With rMS-RPBEl, we obtain for hexagonal MoTaS$_4$ (P$\bar{6}$m2) a density of states within about 0.2 eV of the Fermi level of 0.391 states/eV per atom.
When C8O4Se2 (Pnnm) is measured, the volume is 15.39 Å³/atom (diffraction). With rVV10, we obtain for C8O4Se2 (Pnnm) a volume of 15 Å³/atom.